Ti4Ge(PO4)6 in R3 | r2SCAN+U | volume per atom: 13.1 Å^3/atom
tetragonal bilayer Ruddlesden–Popper Ni2La3O7 | r2SCAN+U | μ_Ni: 1.42 μB; vs measured: Ni2La3O7 (Cmcm): ordered moment 0.66 μB (powder, for Ni, 4 K, muon spin rotation)
Cu2Ni6Co in P-6m2 | r²SCAN | CIELAB lightness L*: 86 | color coordinate a*: -2 | b* value: 4 | chroma in the CIE L*a*b* colour space: 4
Ru5FeNb4 in C2/m | r²SCAN | total magnetic moment per atom: 0.19 Bohr magnetons per atom
CsSb2O8P in C2/m | r²SCAN | C46: -7.7 GPa
wurtzite HgTe | r2SCAN+rVV10 | bandgap calculated with spin–orbit coupling (SOC): 0.00 eV; vs measured: HgTe (F-43m): band gap 0 eV (a semimetal, at an unstated temperature)
Cd2GeO4 in Fddd | r2SCAN shifted to the HSE06 gap | n∞: 1.94 | ε∞: 3.77 | real refractive index (589 nm): 2.00 | long-wavelength birefringence: 0.030 | 589 nm birefringence: 0.027 | Abbe value: 20
Al2Ir in Pnma | r²SCAN | average QTAIM atomic volume of Ir: 32.5 Å^3 | average QTAIM atomic volume of Al: 5.9 Å^3
PuCe2N2Te2 in C2/m | r²SCAN | density of states at the Fermi level: 0.52 per eV per atom
Ga3Zn2 in C2/m | r²SCAN | unscreened Drude plasma frequency ħω_p: 10.80 eV | minimum unscreened ħω_p over polarizations: 9.83 eV | lowest plasmon energy: 13.30 eV | Q_LSP (−ε′/ε″) at 633 nm: 1.7 | solar-weighted absorptance of an optically thick sample: 10 % | visible light transmittance of a 10 nm film: 9 %
Au3Pd12Mn in P4/mmm | r²SCAN | Mn 3d contribution to N(EF) in states per eV per Mn atom: 0.14 | Pd 4d contribution to N(EF) in states per eV per Pd atom: 1.04 | Au 5d contribution to N(EF) in states per eV per Au atom: 0.16
URa4S6 in R-3c | r2SCAN+rVV10 | average QTAIM atomic volume of Ra: 32.0 Å^3 | average QTAIM atomic volume of U: 19.2 Å^3 | average QTAIM atomic volume of S: 33.7 Å^3
ZnInSnSe4 in Imma | r2SCAN+rVV10 | occupation n_3d per Zn atom: 10 | Zn 3d-band center vs. EF (occupied states): -7.82 eV | occupation n_5s per In atom: 1.0 | In 5s-band center vs. EF (occupied states): -7.06 eV | occupation n_5p per In atom: 1.6 | occupation n_5s per Sn atom: 1.6
AgCrRb2H6 in P-3m1 | r²SCAN | occupation n_4p per Rb atom: 6.0 | barycentre of the filled part of the Rb 4p band referenced to the valence band edge Ev: -10.77 eV | occupation n_3d per Cr atom: 4.9 | barycentre of the filled part of the Cr 3d band referenced to the valence band edge Ev: -1.09 eV | occupation n_4d per Ag atom: 9.9 | barycentre of the filled part of the Ag 4d band referenced to the valence band edge Ev: -3.22 eV
InBiTeS2 in P21/m | r2SCAN+rVV10 | occupation n_5s per Te atom: 1.8 | barycentre of the filled part of the Te 5s band referenced to the valence band edge Ev: -10.04 eV | occupation n_5p per Te atom: 4.4 | barycentre of the filled part of the Te 5p band referenced to the valence band edge Ev: -1.37 eV | occupation n_3p per S atom: 4.6 | barycentre of the filled part of the S 3p band referenced to the valence band edge Ev: -2.66 eV
La3Ge in Pnma | r²SCAN | average QTAIM atomic volume of La: 33.0 Å^3 | average QTAIM atomic volume of Ge: 34.7 Å^3
InTl2NaF6 in Fm-3m | r²SCAN | theoretical smallest direct gap including spin–orbit coupling (SOC): 4.58 eV
Cu2GeSe2S in Cmc21 | r²SCAN | density-of-states mass of conduction electrons: 0.090 m_e | NC (300 K): 6.8e+17 cm⁻³ | energy offset of the second conduction band from the first: 0.64 eV | hole effective mass mh*: 1.3 m_e | hole density-of-states effective mass: 2.4 m_e | effective valence band density of states (300 K): 9.4e+19 cm⁻³
Ir2Ru3La8 in C2/m | r²SCAN | first-neighbor distance r(La–Ru): 2.73 angstrom | first-neighbor distance r(La–Ir): 2.85 angstrom
CoY6Cl10 in P-1 | r2SCAN+rVV10 | average QTAIM atomic volume of Y: 15.8 Å^3 | average QTAIM atomic volume of Co: 29.9 Å^3 | average QTAIM atomic volume of Cl: 32.4 Å^3
Au9Pd2Sr3 in Immm | r²SCAN | average QTAIM atomic volume of Sr: 18.0 Å^3 | average QTAIM atomic volume of Pd: 18.4 Å^3 | average QTAIM atomic volume of Au: 23.7 Å^3
Tc2LiNa3O6 in C2/m | r²SCAN | density-of-states mass of conduction electrons: 11 m_e | NC (300 K): 9.7e+20 cm⁻³ | separation between the lowest conduction band and the next one of the same spin: 0.04 eV | hole effective mass mh*: 8.8 m_e | hole density-of-states effective mass: 9.6 m_e | effective valence band density of states (300 K): 7.5e+20 cm⁻³
ZnBaSiO4 in Cm | HSE06 | theoretical energy gap: 5.43 eV
Li2Cs2GeS4 in P-1 | r2SCAN+rVV10 | electron mass 20° off the [101] direction: 0.47 m_e | electron mass 7° off the [10−1] direction: 0.54 m_e | electron effective mass at 6° from the b axis: 1.7 m_e
NbTa2B6 in P6/mmm | r²SCAN | Bader partial charge averaged over Ta sites: 1.54 e | Bader partial charge averaged over Nb sites: 1.39 e | Bader partial charge averaged over B sites: -0.74 e
Ir2LaSi2N in I4/mmm | r²SCAN | occupation n_5d per La atom: 1.8 | La 5d-band center vs. EF (occupied states): -3.16 eV | occupation n_4f per La atom: 0.2 | La 4f-band center vs. EF (occupied states): -2.23 eV | occupation n_5d per Ir atom: 8.1 | Ir 5d-band center vs. EF (occupied states): -3.66 eV
Li8SnO6 in R-3 | r²SCAN | average electron effective mass: 0.64 m_e
AgNi3Y4 in Pmm2 | r²SCAN | modulus of rigidity: 22.8 GPa | Young's modulus (Y): 62.4 GPa | ν: 0.37 | theoretical density: 6.28 g/cc | bulk modulus (K): 77.3 GPa | A^U: 0.55
Pt5Ni5Y2 in Pmmm | r²SCAN | nearest-neighbour spacing d(Ni–Ni): 2.49 angstrom | first-neighbor distance r(Ni–Pt): 2.55 angstrom | first-neighbor distance r(Y–Pt): 2.86 angstrom
BiPb2LiTe4 in P2/m | r2SCAN+rVV10 | Bader partial charge averaged over Li sites: 0.90 e | Bader partial charge averaged over Pb sites: 0.76 e | Bader partial charge averaged over Bi sites: 0.82 e | Bader partial charge averaged over Te sites: -0.81 e
ThCuFrS3 in Cmcm | r2SCAN+rVV10 | energy above hull (E_hull): 0.0 meV/atom | theoretical density: 6.08 g/cc | ΔHf (incl. SOC): -1.688 eV/atom
NbRbCsCl6 in P-31c | r2SCAN+rVV10 | occupation n_5p per Cs atom: 6.0 | barycentre of the filled part of the Cs 5p band referenced to the valence band edge Ev: -8.52 eV | occupation n_4p per Rb atom: 6.0 | barycentre of the filled part of the Rb 4p band referenced to the valence band edge Ev: -11.08 eV | occupation n_4d per Nb atom: 3.5 | occupation n_3p per Cl atom: 5.5